Calculated properties

DFT (LDA) gives Cd2MnI5Cl in Cm (ε = +3% along [100], all other strain components zero) a maximum local spin moment of 4.516 Bohr magnetons, an energy difference ΔE with respect to the unstrained lattice of 5.036 meV atom⁻¹ and a uniaxial stress (tension positive) of 1.734 GPa. TM gives MnS2 (manganese disulfide) in Pa-3 a maximum local spin moment of 1.070 Bohr magnetons. As measured, MnS2 (pyrite, Pa-3) has an ordered moment of 5 μB (for Mn). HISS gives rhombohedral europium oxyfluoride a maximum local spin moment of 5.949 Bohr magnetons. DFT-r2SCAN predicts that NiWO4 in P2/c (-0.75% biaxial strain in the (010) plane) (remark: not the ground state) has a maximum local spin moment of 1.672 Bohr magnetons, an energy difference ΔE with respect to the unstrained lattice of 1.119 meV atom⁻¹ and an average in-plane stress (σ_xx + σ_yy)/2 (tensile > 0) of -2.271 GPa. As measured, NiWO4 (P2/c) has an ordered moment of 2.25 μB (for Ni, by neutron diffraction, on a single crystal). PBEsol+U predicts that MnO (manganese(II) oxide) in Cmc2_1 has a maximum local spin moment of 4.424 Bohr magnetons. Measurements on MnO (Fm-3m) find an ordered moment of 5 μB (for Mn, neutron diffraction). DFT-HSE06 predicts that MnGa2S4 (manganese thiogallate) in P-3m1 (remark: not the ground state) has a maximum local spin moment of 4.526 Bohr magnetons. DFT-HSE06 predicts that ZnMn4S2Te3 in R3m (lattice parameters set to ZnCd4S2Te3 values) has a maximum local spin moment of 4.707 Bohr magnetons. PBEsol+SOC gives AuCrO2 in R-3m (remark: not the ground state) a maximum local spin moment of 2.821 Bohr magnetons and a max. abs. orbital moment on a single atom of 0.025 Bohr magnetons. DFT-PBEsol gives Mg3Sc4Rh in P4/mmm (remark: doubtful) a maximum local spin moment of 0.049 Bohr magnetons. DFT-HSE06 predicts that Na2LiFe3O6 in C2/m has a maximum local spin moment of 4.166 Bohr magnetons. v2-sregTM predicts that La2CoNiO6 in R-3 has a maximum local spin moment of 1.381 Bohr magnetons. DFT (LDA) predicts that MnZn3Te4 in P-42m (+1.6% biaxial strain in (110), no Poisson relaxation) has a maximum local spin moment of 4.685 Bohr magnetons. MN15-L predicts that FeTaO4 (iron(III) tantalate) in I-4m2 (-3.6% (001) biaxial strain) has a maximum local spin moment of 4.201 Bohr magnetons. As measured, unstrained FeTaO4 (P42/mnm) has an ordered moment of 2.96 μB (for Fe, 77 K). DFT-PBEsol gives NaFeO6Br in P312 (lattice parameters set to NaFeO6I values) a maximum local spin moment of 1.790 Bohr magnetons. r2SCAN+rVV10 gives Cs2KCuF6 double perovskite (-0.8% (111) biaxial strain) a maximum local spin moment of 1.231 Bohr magnetons, an energy difference ΔE with respect to the unstrained lattice of 0.483 meV atom⁻¹ and an average in-plane stress (σ_xx + σ_yy)/2 (tensile > 0) of -0.568 GPa. PBEsol+SOC predicts that NbV3Au4 in I4/mmm (remark: doubtful: the run may have ended in a false, metastable or unconverged electronic or spin state) has a maximum local spin moment of 0.006 Bohr magnetons. HISS gives CaRuO4F in C2/m a maximum local spin moment of 0.457 Bohr magnetons. r2SCAN+D3(BJ) gives Ba2V2Se2OF2 in I4/mmm (ε = +1.5% along [100], all other strain components zero) (remark: not the ground state) a maximum local spin moment of 2.374 Bohr magnetons, an energy difference ΔE with respect to the unstrained lattice of 2.068 meV atom⁻¹ and a uniaxial stress (tension positive) of 2.283 GPa. PBEsol+SOC predicts that SrMn2Sb2 in I4/mmm (at 0.5 GPa) has a maximum local spin moment of 3.689 Bohr magnetons and a max. abs. orbital moment on a single atom of 0.041 Bohr magnetons. r2SCAN+rVV10 gives MoVTe4 in P-6m2 (-1.5% uniaxial strain along [1-100]) a maximum local spin moment of 1.234 Bohr magnetons, an energy difference ΔE with respect to the unstrained lattice of 1.862 meV atom⁻¹ and a uniaxial stress (tension positive) of -1.538 GPa. DFT-HSE06 gives NiZrF6 in Fm-3m (-0.75% (001) biaxial strain) a maximum local spin moment of 1.817 Bohr magnetons, an energy difference ΔE with respect to the unstrained lattice of 1.340 meV atom⁻¹ and an average in-plane stress (σ_xx + σ_yy)/2 (tensile > 0) of -1.820 GPa. DFT-r2SCAN gives MoTlOCl4 in C2 (+1.5% biaxial strain in the (100) plane) a maximum local spin moment of 0.466 Bohr magnetons. optB86b-vdW gives Mn2CoAl in F-43m (+4.5% shear strain between [110] and [001]) (remark: doubtful: the run may have ended in a false, metastable or unconverged electronic or spin state) a maximum local spin moment of 2.881 Bohr magnetons. WC gives Rb2VF4 in I4/mmm (+1% biaxial strain in (001), no Poisson relaxation) a maximum local spin moment of 2.686 Bohr magnetons.